Crystal, Space group, System, Functional, Remark, Result, expt.
Mg2V2O7, P-1, -, HSE06, -, calculated smallest direct gap 4.598 eV; hole mass (harmonic mean over directions) 2.996 m_e, -
trigonal Ga3Sc5N7P, #156, -, HSE06, -, calculated smallest direct gap 0.633 eV, -
GeAt2, P63mc, on the lattice of SnAt2, HSE06, -, calculated smallest direct gap 2.121 eV, -
monoclinic yttrium hafnium titanium oxide Y4Hf3Ti3O18, #8, -, vdW-DF3-opt1, -, calculated smallest direct gap 2.625 eV, -
Sc3GaAl3N7, R3m, +1% uniaxial strain along [1-100], WC, -, calculated smallest direct gap 1.799 eV, -
orthorhombic magnesium mercury zinc telluride MgHg2Zn3Te6, #25, pressure: 1 GPa, HSE06, -, calculated smallest direct gap 1.397 eV; hole mass (harmonic mean over directions) 0.252 m_e, -
LiPAsN, I212121, -, r2SCAN, -, calculated smallest direct gap 1.502 eV, -
C10H6N4O4, Fmmm, -, HSE06+D3(BJ), -, calculated smallest direct gap 3.156 eV, -
rhombohedral magnesium cadmium zinc sulfide Mg2Cd2ZnS5, #160, -, r2SCANh, -, calculated smallest direct gap 2.399 eV, -
triclinic C6H5NO2, #2, pressure: 0.5 GPa, r2SCAN+D3(BJ), -, calculated smallest direct gap 3.519 eV, -
chalcopyrite copper aluminum disulfide, #122, ε_biax = +0.5% in the (001) plane, HSE06, -, "calculated smallest direct gap 3.175 eV; hole mass (harmonic mean over directions) 0.793 m_e; energy relative to the unstrained cell 0.182 meV/atom; mean in-plane stress, positive in tension 0.654 GPa", "unstrained CuAlS2 (I-42d): hole mass 1.1 m_e (single crystal, heavy holes, topmost valence band V1, from exciton translation mass 1.0-1.3, exciton reflectivity analysis); unstrained CuAlS2 (chalcopyrite, I-42d): band gap 3.49 eV"
MgAl2O4, R3m, "-3.6% uniaxial strain along [11-20], other dimensions held", HSEsol, -, "calculated smallest direct gap 6.861 eV; energy relative to the unstrained cell 15.29 meV/atom; uniaxial stress, positive in tension -15.13 GPa", -
Mg2AsSb3, Cmc21, -, r2SCAN, doubtful: the gap is so narrow that the bands may be crossed or inverted, calculated smallest direct gap 0.389 eV, -
Zr2TiPtS8, P2/m, "+3.6% uniaxial strain along [010], other dimensions held", r2SCANh, -, calculated smallest direct gap 1.372 eV, -
Sr2TaNbN2O4, P4cc, at 7.5 GPa, r2SCAN+rVV10, -, calculated smallest direct gap 1.604 eV, -
triclinic C16H20S2, #2, -, DD-PBE0, -, calculated smallest direct gap 4.548 eV, -
pyrite-type GeN2, Pa-3, -3% uniaxial strain along [111], PBEsol+D3(BJ), -, calculated smallest direct gap 3.374 eV, -
33R-silicon carbide, -, ε_biax = +2.4% in the (10-10) plane, GFN1-xTB (tight binding), -, calculated smallest direct gap 2.989 eV, "unstrained SiC (cubic, F-43m): smallest direct gap 6.0 eV (300 K)"
monoclinic Bi3GaS3Te3, #6, ε_biax = -1.2% in the (001) plane, r2SCAN+rVV10, -, calculated smallest direct gap 0.846 eV, -
triclinic C54H58Si2, #2, -, HSE06+D3(BJ), -, calculated smallest direct gap 1.135 eV, -
orthorhombic barium cadmium arsenide Ba2CdAs2, #72, "+1.5% shear, axes [001] and [010]", HSE06, -, calculated smallest direct gap 1.514 eV; energy relative to the unstrained cell 0.372 meV/atom; shear stress 0.238 GPa, -
andalusite (Al2SiO5), -, pressure: 16 GPa, r2SCAN0, -, calculated smallest direct gap 8.288 eV; median energy of the optical transitions 17.22 eV, "Al2SiO5 (andalusite, Pnnm) at ambient pressure: band gap 9.2 eV (300 K, normal-incidence specular reflectance)"
tetragonal HfO2 (hafnium oxide), #137, +1.6% [110] uniaxial strain, HSE12, -, calculated smallest direct gap 6.819 eV, unstrained HfO2 (phase not stated): smallest direct gap 5.9 eV
cinnabar (mercury sulfide), -, pressure: 1 GPa, LDA, -, calculated smallest direct gap 1.324 eV, HgS (P3221) at ambient pressure: band gap 2.0 eV